Calculated properties

Within DFT-PBEsol, diamond (C) is found to have a ν_VRH of 0.077, a Vickers hardness (empirical model) of 79.92 GPa, a polycrystalline longitudinal sound velocity of 18.03 km s⁻¹, a polycrystalline transverse sound velocity of 12.20 km s⁻¹ and a Debye temperature from elastic constants of 2230 K. As measured, it has a Poisson's ratio of 0.07 (diamond, CVD), a Knoop hardness of 7000 kgf/mm² (diamond, 298 K), a longitudinal speed of sound of 17.5 km/s (diamond), a transverse speed of sound of 12.3 km/s (diamond, derived from measured elastic constants) and a Debye temperature of 2230 K (diamond, limit as T approaches 0 K).
zinc-blende GaAs (F-43m) was studied in DFT-PBEsol, where its ν_VRH equals 0.242, its polycrystalline longitudinal sound velocity equals 4.889 km s⁻¹, its polycrystalline transverse sound velocity equals 2.853 km s⁻¹ and its Debye temperature from elastic constants equals 332.6 K. When it is measured, the Poisson's ratio is 0.24, the longitudinal speed of sound is 5.24 km/s, the transverse speed of sound is 3.35 km/s (single crystal, 300 K, piezoelectrically active shear mode) and the Debye temperature is 355 K (zincblende).
Within DFT-PBEsol, TiNbSiGe (Cmm2) is found to have a ν_VRH of 0.306, a polycrystalline longitudinal sound velocity of 6.085 km s⁻¹, a polycrystalline transverse sound velocity of 3.216 km s⁻¹ and a Debye temperature from elastic constants of 429.5 K.
zinc-blende CdSe (under 2 GPa pressure) was studied in DFT-PBEsol, where its ν_VRH equals 0.394, its polycrystalline longitudinal sound velocity equals 3.698 km s⁻¹, its polycrystalline transverse sound velocity equals 1.549 km s⁻¹ and its Debye temperature from elastic constants equals 173.6 K. Measurements on CdSe (P63mc) at ambient pressure find a Poisson's ratio of 0.37, a longitudinal speed of sound of 3.86 km/s (single crystal, 300 K, piezoelectrically active mode) and a Debye temperature of 180 K. Measurements on CdSe (hexagonal, class 6mm, P63mc) at ambient pressure find a transverse speed of sound of 1540 m/s (piezoelectrically stiffened shear mode v4D).
Within DFT-PBEsol, KF (Fm-3m) is found to have a ν_VRH of 0.273, a polycrystalline longitudinal sound velocity of 4.755 km s⁻¹, a polycrystalline transverse sound velocity of 2.658 km s⁻¹ and a Debye temperature from elastic constants of 332.9 K. Experimentally, it has a Poisson's ratio of 0.28, a longitudinal speed of sound of 4.641 km/s (298 K), a transverse speed of sound of 2.548 km/s (NaCl structure, polycrystal, derived from elastic constants and density, VRH average) and a Debye temperature of 336 K (from elastic constants at 4.2 K).
Within rSCAN, rock-salt RbBr is found to have a ν_VRH of 0.279, a polycrystalline longitudinal sound velocity of 2.654 km s⁻¹, a polycrystalline transverse sound velocity of 1.469 km s⁻¹ and a Debye temperature from elastic constants of 140.9 K. Measurements on RbBr (Fm-3m) find a Poisson's ratio of 0.297 (rock salt, single crystal, 300 K, Hill average of measured single-crystal constants, ultrasonic pulse), a longitudinal speed of sound of 2.58 km/s (298 K), a transverse speed of sound of 1.382 km/s (NaCl structure, polycrystal, derived from elastic constants and density, VRH average) and a Debye temperature of 131 K (calorimetric, limit T to 0 K).
Within PET-OMAD-S (machine-learned potential), TiRu (R-3m) is found to have a ν_VRH of 0.286, a polycrystalline longitudinal sound velocity of 6.260 km s⁻¹, a polycrystalline transverse sound velocity of 3.429 km s⁻¹ and a Debye temperature from elastic constants of 471.1 K.
Within DFT-PBEsol, rock-salt RbF (under 2 GPa pressure) is found to have a ν_VRH of 0.321, a polycrystalline longitudinal sound velocity of 3.796 km s⁻¹, a polycrystalline transverse sound velocity of 1.949 km s⁻¹ and a Debye temperature from elastic constants of 236.5 K. Experiment gives RbF (Fm-3m) at ambient pressure a Poisson's ratio of 0.276 (298.15 K). Experiment gives RbF (NaCl structure, Fm-3m) at ambient pressure a Debye temperature of 212 K (298 K, from elastic constants, from room-temperature elastic constants). Experiment gives RbF (rock salt, Fm-3m) at ambient pressure a longitudinal speed of sound of 3.416 km/s (295 K, Hill average of single-crystal constants, ultrasonic pulse) and a transverse speed of sound of 1.828 km/s (295 K, Hill average of single-crystal constants, ultrasonic pulse).
Within DFT-PBEsol, Cu3Au-type NaPb3 is found to have a ν_VRH of 0.345, a polycrystalline longitudinal sound velocity of 2.456 km s⁻¹, a polycrystalline transverse sound velocity of 1.193 km s⁻¹ and a Debye temperature from elastic constants of 130.7 K.
Within DFT-PBEsol, rock-salt SrO (under 12 GPa pressure) is found to have a ν_VRH of 0.288, a polycrystalline longitudinal sound velocity of 6.556 km s⁻¹, a polycrystalline transverse sound velocity of 3.576 km s⁻¹ and a Debye temperature from elastic constants of 478.5 K. Experiment gives SrO (Fm-3m) at ambient pressure a longitudinal speed of sound of 5.761 km/s (240 K, Hill average of single-crystal elastic constants) and a transverse speed of sound of 3.49 km/s (240 K, Hill average of single-crystal elastic constants). Experiment gives SrO (cubic, Fm-3m) at ambient pressure a Poisson's ratio of 0.21 (polycrystal, 293 K). Experiment gives SrO (rock salt, Fm-3m) at ambient pressure a Debye temperature of 437.8 K (298 K, from elastic constants, Hill average of single-crystal elastic constants, ultrasonic pulse).
W2IrPt (Pmm2) was studied in DFT-r2SCAN, where its ν_VRH equals 0.263, its polycrystalline longitudinal sound velocity equals 5.349 km s⁻¹, its polycrystalline transverse sound velocity equals 3.032 km s⁻¹ and its Debye temperature from elastic constants equals 406.7 K.
Within DFT-PBEsol, cubic ZnSe is found to have a ν_VRH of 0.310, a polycrystalline longitudinal sound velocity of 4.405 km s⁻¹, a polycrystalline transverse sound velocity of 2.312 km s⁻¹ and a Debye temperature from elastic constants of 273.5 K. Experiment gives ZnSe (F-43m) a Poisson's ratio of 0.28 (sphalerite, CVD material), a longitudinal speed of sound of 4.37 km/s, a transverse speed of sound of 2.46 km/s and a Debye temperature of 276 K.
rock-salt NaF was studied in DFT (LDA), where its ν_VRH equals 0.249, its polycrystalline longitudinal sound velocity equals 6.069 km s⁻¹, its polycrystalline transverse sound velocity equals 3.508 km s⁻¹ and its Debye temperature from elastic constants equals 512.7 K. When it is measured, the Poisson's ratio is 0.24 (cubic, polycrystal, 293 K), the longitudinal speed of sound is 5.67 km/s (298 K), the transverse speed of sound is 3.34 km/s (rock salt, polycrystal) and the Debye temperature is 492 K (from elastic constants at 4.2 K).
B1 CaS was studied in DFT-PBEsol, where its ν_VRH equals 0.222, its polycrystalline longitudinal sound velocity equals 6.631 km s⁻¹, its polycrystalline transverse sound velocity equals 3.963 km s⁻¹ and its Debye temperature from elastic constants equals 463.7 K.
Within DFT-PBEsol, LuN (Fm-3m) is found to have a ν_VRH of 0.176, a polycrystalline longitudinal sound velocity of 5.694 km s⁻¹, a polycrystalline transverse sound velocity of 3.569 km s⁻¹ and a Debye temperature from elastic constants of 496.9 K.
Within DFT-PBEsol, fcc Rh is found to have a ν_VRH of 0.254, a polycrystalline longitudinal sound velocity of 6.466 km s⁻¹, a polycrystalline transverse sound velocity of 3.716 km s⁻¹ and a Debye temperature from elastic constants of 516.0 K. When it is measured, the Poisson's ratio is 0.27, the longitudinal speed of sound is 6190 m/s (fcc, 293 K), the transverse speed of sound is 3470 m/s, or 3.47 km/s and the Debye temperature is 480 K (fcc).